Calculated properties

Formula & Space group & System & Method & Result & measured \\
\hline
rhombohedral C4 O1 Ti5 & R3̄m, No. 166 & - & r²SCAN & lattice constant a 3.058 Å; lattice constant c 37.43 Å & - \\
C54 TiSi₂ & Fddd, No. 70 & ruthenium-for-silicon substitution (Ru_Si), 1 in 24 & r²SCAN & lattice constant a 4.795 Å; lattice constant b 8.206 Å; lattice constant c 8.564 Å; mean distance from the doped site to its 10 nearest neighbours 2.655 Å; change in volume per atom 0.573 % & - \\
ScZr3Pd12 & P4/mmm & Co substituting for Pd (site 4 of 5), 1 in 24 & r²SCAN & lattice constant a 3.983 Å; lattice constant c 15.94 Å; mean distance from the doped site to its 12 nearest neighbours 2.795 Å; change in volume per atom -0.501 % & - \\
Ag1 Au8 Zn6 & - & (0001) surface slab, about 11 Å thick (on the ordered crystal's own axes) & PBEsol & lattice constant a 7.440 Å; mean distance to the nearest neighbour 2.609 Å; height between the outermost atoms 8.470 Å & - \\
hexagonal Mo1 Nb1 Se8 Ta2 & P6̄m2, No. 187 & bismuth-for-tantalum substitution (Bi_Ta), 25% Bi & r²SCAN+rVV10 & lattice constant a 3.445 Å; lattice constant c 26.28 Å; mean distance from the doped site to its 6 nearest neighbours 2.861 Å; change in volume per atom 2.593 % & - \\
Hf3Zr2S9Te & Cm & - & HSE06+D3 & lattice constant a 31.71 Å; lattice constant b 3.666 Å; lattice constant c 6.209 Å; density 5.218 g/cm³; mean distance to the nearest neighbour 2.552 Å; β of the conventional cell 90.50 ° & - \\
triclinic Cd2 Te3 Zn1 & P1, No. 1 & selenium-for-tellurium substitution (Se_Te) (site 6 of 6), 1 in 12 & r²SCAN & lattice constant a 4.499 Å; lattice constant b 7.824 Å; lattice constant c 11.93 Å; mean distance from the doped site to its 4 nearest neighbours 2.642 Å; change in volume per atom -1.670 % & - \\
tetragonal Bi1 O2 Pr2 & I4/mmm, No. 139 & - & PBEsol & lattice constant a 3.944 Å; lattice constant c 13.23 Å; density 8.431 g/cm³; mean distance to the nearest neighbour 2.536 Å; shortest distance between two atoms 2.291 Å & a = 4.014 Å (powder) \\